SCAN0 gives Zr_Mg in MgCN₂ (R3̄m) (1/16 substitution) a calculated maximum gap around the Fermi energy of 3.549 eV, a calculated highest occupied to lowest unoccupied eigenvalue gap of 2.446 eV, a total magnetic moment per cell of 2 Bohr magnetons and a highest spin magnetic moment among all atomic sites of 1.178 Bohr magnetons.
DFT-PBEsol gives Fe₄SeS₅ (C2) a volume of 13.5 Å³/atom.
r2SCAN+D3(BJ) predicts that TiGeTe₆ (C2/m) has a unit-cell edge length a of 14.25 Å, a length of lattice vector b of 3.911 Å, a unit cell dimension c of 17.61 Å, a theoretical density of 6.205 g/cm3, a mean nearest-neighbour distance of 2.784 Å and a β angle of the conventional unit cell of 104.9 °. Measurements on it find a = 13.97, b = 3.875, c = 17.409 Å (single crystal, 293 K, single-crystal X-ray diffraction, on the paper's own axes). Measurements on TiGeTe6 (monoclinic) find a density of 6.39 g/cm³ (single crystal, 113 K, X-ray density).
DFT-PBEsol gives IrNi₂Pd₃ (Amm2) a volume of 13.2 Å³/atom.
EAM (force field) gives Co₃AgCu₃ (R3m) a Voigt–Reuss–Hill shear modulus of 36.81 GPa, a Young's modulus (Voigt–Reuss–Hill average) of 101.1 GPa, a single-crystal elastic constant C11 of 197.8 GPa, a single-crystal elastic constant C12 of 104.5 GPa, a single-crystal elastic constant C13 of 87.37 GPa and a single-crystal elastic constant C33 of 241.2 GPa.
DFT-PBEsol gives Sb_Ca in CaTeO₄ (P2/c) (1/8 substitution) (remark: doubtful: two programs disagree under PBEsol) a substitution energy of 5.38 eV.
DFT (LDA) predicts that V_Sr× (next to 4 Sn and 12 Zn) in Sr₂Zn₅Sn₃ (P4mm) (simulation box of 30 atoms) has a D(E) averaged from about 0.4 eV below to about 0.4 eV above E_F of 0.323 states/eV per atom.
PET-OMat-S (machine-learned potential) gives Ni_Co in HfCoSi (P4/nmm) (1/8 substitution) a substitution energy of 0.08 eV.
hybrid DFT (HSE06) predicts that the (10-10) surface of Mg3RhAl3Si2 (P-62m) (11.6 Å film) (remark: doubtful: it includes the strain energy of another functional's geometry) has a surface energy σ of 1.00 J m⁻².
v2-sregTM predicts that the (1 0 0) surface plane of BaGa (I4/mmm) (thickness t = 11.0 Å) (remark: doubtful) has a D(E) averaged from about 0.2 eV below to about 0.2 eV above E_F of 0.982 states/eV per atom.
PET-OMat-S (machine-learned potential) gives Si₈Ge₃C₃Sn₂ (Pm) a Voigt–Reuss–Hill shear modulus of 50.63 GPa, a Young's modulus (Voigt–Reuss–Hill average) of 127.9 GPa, a maximum phonon frequency at Γ (simulation cell) of 631.5 cm-1, a formation energy referenced to the R3m phases of Si₄C₃Sn and Si₄Ge₃Sn of 152.1 meV atom⁻¹, a Poisson's ratio from the Hill-averaged bulk and shear moduli of 0.263 and a theoretical Vickers hardness (H_v, empirical model) of 7.646 GPa.
DD-r2SCANH gives Cl_Se (site 2 of 2) in NaCrSe₂ (R3m) (1/14 substitution) a calculated maximum gap around the Fermi energy of 0.956 eV, a calculated highest occupied to lowest unoccupied eigenvalue gap of 0.277 eV, a total magnetic moment per cell of 22 Bohr magnetons and a highest spin magnetic moment among all atomic sites of 3.449 Bohr magnetons.
DFT-PBEsol gives Sr₂Ag₂Ge (C2/c) a volume of 25.0 Å³/atom.
DFT (LDA) predicts that P substituting for O in Sr3SiO (Pnma) (25% P) has a calculated highest occupied to lowest unoccupied eigenvalue gap of 0.000 eV.
hybrid DFT (HSE06) predicts that V_K× (site 1 of 2) in KSe (P6̄2m) (simulation box of 36 atoms) has a calculated maximum gap around the Fermi energy of 1.445 eV, a calculated highest occupied to lowest unoccupied eigenvalue gap of 0.000 eV and a highest spin magnetic moment among all atomic sites of 0.114 Bohr magnetons.
DFT (LDA) predicts that PbCl2F (I4/mmm) has a volume of 30.7 Å³/atom.
DFT (r2SCAN) predicts that the (100) surface of Cs3ReO4 (I-42m) (10.1 Å film) has a surface energy σ of 0.34 J m⁻².
r2SCAN+rVV10 predicts that V_Te× (site 4 of 8) in Ge₂BiSb₃Te₈ (Cm) (supercell size: 42 atoms, reference: pure elements) has an energy of formation of 1.75 eV.
mBEEF gives Ti_Zr in ZrTaV₂Ge₂ (P4mm) (1/4 substitution) a D(E) averaged from about 0.4 eV below to about 0.4 eV above E_F of 0.463 states/eV per atom.
DFT (r2SCAN) gives Cu_P× in K₂CuP (Cmcm) (supercell size: 32 atoms, reference: pure elements) an energy of formation of 4.07 eV.
DFT (LDA) predicts that Pt_Pd in SrMgPdAg (R3m) (1/8 substitution) (remark: doubtful: it includes the strain energy of another functional's geometry) has a substitution energy of -0.40 eV.
HSE03 predicts that VCu₃Ru₅ (Imm2) (remark: doubtful: it includes the strain energy of another functional's geometry) has a formation energy referenced to the I4/mmm phases of VRu₈ and VCu₈ of 54.56 meV atom⁻¹.
hybrid DFT (HSE06) gives the (11-20) surface of RbPbTlBr6 (P312) (3.8 Å film) a surface energy σ of 0.08 J m⁻².
DFT (r2SCAN) predicts that V_O× (6-fold site) in Li₂MgTiO₄ (I4̄m2) (simulation box of 40 atoms) has a total magnetic moment per cell of 2 Bohr magnetons and a highest spin magnetic moment among all atomic sites of 0.216 Bohr magnetons.